{"compound": "Zr6O11", "space_group": "Pmm2, no. 25", "system": "(011) surface plane", "method": "DFT (r2SCAN)", "surface formation energy [J m⁻²]": 1.39}
{"compound": "Ni5Pt4", "space_group": "I4/mmm", "method": "DFT (r2SCAN)", "density [g/cc]": 15.41, "energy relative to competing phases [meV/atom]": 24, "cohesive energy (E_coh) [eV atom⁻¹]": 5.21, "total DOS at the Fermi energy [per eV per atom]": 1.22}
{"compound": "Co5Mn4Si4", "space_group": "P-43m, no. 215", "system": "elements: metals", "method": "DFT (r2SCAN)", "lowest antisite pair formation energy [eV]": 0.80}
{"compound": "TeO3", "space_group": "Fd-3m, no. 227", "method": "DFT (r2SCAN)", "V/N [Å3/atom]": 15.6, "experiment": "TeO3 (R-3c): volume 11.27 Å³/atom (diffraction)"}
{"compound": "Y3Si6N11", "space_group": "P4bm, no. 100", "method": "hybrid DFT (HSE06)", "computed minimum vertical gap between the valence and conduction bands [eV]": 4.34}
{"compound": "Mn5As4", "space_group": "P-43m, no. 215", "system": "(111) surface plane", "method": "DFT (r2SCAN)", "surface formation energy [J m⁻²]": 0.99}
{"compound": "K2HfO4", "space_group": "C2/c, no. 15", "method": "DFT (r2SCAN)", "shear modulus μ [GPa]": 12, "E [GPa]": 34}
{"compound": "PtNiBa2O6", "space_group": "P31m, no. 157", "method": "r²SCAN+U", "density [g/cc]": 7.19, "energy relative to competing phases [meV/atom]": 7}